Simulation summary

Crystal, Space group, System, experimental value, Method, Result
Sn2Ir, "Fm-3m, no. 225", +0.8% equibiaxial strain in (001), unstrained Sn2Ir (Fm-3m): volume 21.22 Å³/atom (diffraction), GGA-PBEsol, cell volume per atom 21.4 A^3/atom
Ti2ZrSe6, "C2/m, no. 12", -2% equibiaxial strain in (001), -, r²SCAN+D3(BJ), largest Se–ligand distance in the first coordination shell 2.676 angstrom; out-of-plane strain ε⊥ for the (001) orientation 2.537 %
Ni4YB, "P6/mmm, no. 191", "+1% biaxial strain parallel to (0001), zero out-of-plane strain", -, r²SCAN, electronic density of states near the Fermi level (within about 0.4 eV) 0.578 states/eV per atom; energy difference ΔE with respect to the unstrained lattice 2.834 meV atom⁻¹; average of the two in-plane principal stresses (tension taken as positive) 3.760 GPa
CuV5, "P4/mmm, no. 123", keeping the Nb5Cu lattice, -, BEEF-vdW, electronic density of states near the Fermi level (within about 0.2 eV) 1.648 states/eV per atom
Pt3CuAu2La2, "Cm, no. 8", +1.2% equibiaxial strain in (001), -, GGA-PBEsol, cell volume per atom 19.9 A^3/atom
aluminum orthoniobate, "P2/c, no. 13", -, -, B3LYP, calculated Eg^dir 5.210 eV
Nb3Mo3Ni2, P4mm, -, -, MACE-MPA-0 (machine-learned potential), lowest zone-center optical phonon frequency (negative if imaginary) 88.94 cm^-1
IrCu2Al4, Cmmm, at 1.5 GPa, -, HSE, cell volume per atom 14.3 A^3/atom